- antiperovskite Mg3PN: r2SCAN calculated band gap 2.19 eV
- CdI2-type MgI2: HSE06 calculated band gap 4.46 eV
- PbCsP (space group P6_3mc): HSE06 calculated band gap 0.91 eV
- Ta3CuO8 (space group P-1): HSE06 calculated band gap 1.98 eV
- CaPbSe2 (space group R-3m): DD-r²SCANH with spin-orbit coupling calculated band gap 1.81 eV
- W4Sc3CoY4O24 (space group P1): HSE06 calculated band gap 3.68 eV
- OsTaLiSi (space group F-43m): HSE06 calculated band gap 1.04 eV
- Ru2CoB (space group Pnma): r2SCAN calculated band gap 0.00 eV
- InMn3O6 (space group Ia-3): HSE06 calculated band gap 2.70 eV
- Ti4Pd3BaO12 (space group I23): HSE06 calculated band gap 1.99 eV
- Ac3ThBi4 (space group Pm-3m): r2SCAN calculated band gap 0.00 eV
- Th3P4-type Th3Sb4: HSE06 calculated band gap 0.24 eV
- Ti2PbSrTl4S8 (space group P2): HSE06 calculated band gap 2.43 eV
- RhCo3O6 (space group R3): HSE06 calculated band gap 2.83 eV
- orthorhombic MgSiN2: r²SCAN+rVV10 calculated band gap 4.75 eV; vs experiment: band gap 5.6 eV (X-ray emission and absorption)
- Sn2O3 (space group R-3): HSE06+D3 calculated band gap 3.08 eV
- CuInTe2 (space group I-42d): DD-r²SCANH with spin-orbit coupling calculated band gap 0.72 eV; vs experiment: band gap 1.06 eV
- AlLiP2S6 (space group P-31c): HSE06+D3 calculated band gap 3.65 eV
- V4ZnO11 (space group C2/m): r2SCAN calculated band gap 2.28 eV
- ordered Ga1.2Al0.8O3 (space group C2/m): HSE06 calculated band gap 4.14 eV; vs experiment: Ga1.2Al0.8O3 (alloy, ε): optical gap 5.9 eV (direct gap assumed, mist-CVD film)
- Ta4Ti4SrBa3Na4O24 (space group R3m): r²SCAN+rVV10 calculated band gap 2.49 eV
- TlLa2VMo2O12 (space group P-1): G0W0 with spin-orbit coupling calculated band gap 4.55 eV
- ThOs2P2 (space group Pnma): r2SCAN calculated band gap 0.32 eV
- Sr2AlVO6 (space group Fm-3m): G0W0 with spin-orbit coupling calculated band gap 2.70 eV